Computed values

Compound	Space group	Case	Theory	Remark	Result	lab value
Ba2SnGeO6	P2_1, No. 4	-	r2SCAN meta-GGA	-	average electron effective mass 0.45 m_0	-
Pd3PtGeSi3	P4mm	-	r²SCAN+SOC	doubtful: it includes the strain energy of another functional's geometry	ΔE_f -0.19 eV per atom	-
SrPd2SiAs	I4mm, No. 107	constrained to the SrPd2SiP lattice	r2SCAN meta-GGA	-	average distance from each atom to its closest neighbor 2.557 Å; average As-site bond length (5 nearest neighbors) 2.529 Å	-
KRbLi2S2	P4mm, No. 99	-	PET-MAD-S 1.6 (machine-learned potential)	-	ΔE_f -1.43 eV per atom	-
YTiO	P4/nmm, No. 129	-	TM	-	near-Fermi-level density of states (DOS, window half-width ≈ 0.2 eV) 0.921 states/eV per atom	-
Sb2S2Se	R-3m, No. 166	ε_biax = -2.25% in the (0001) plane	PBE0-1/3	-	calculated band gap 1.89 eV	Sb2S2Se (alloy, Pnma): band gap = 1.42 eV (film, optical transmission)
Rb2AcYSe4	P2/m, No. 10	-	AM05+SOC	doubtful: it includes the strain energy of another functional's geometry	ΔE_f -1.71 eV per atom	-
MoRh6Sn	P4/mmm, No. 123	-	PET-OMAD-S (machine-learned potential)	-	bulk modulus B 245 GPa	-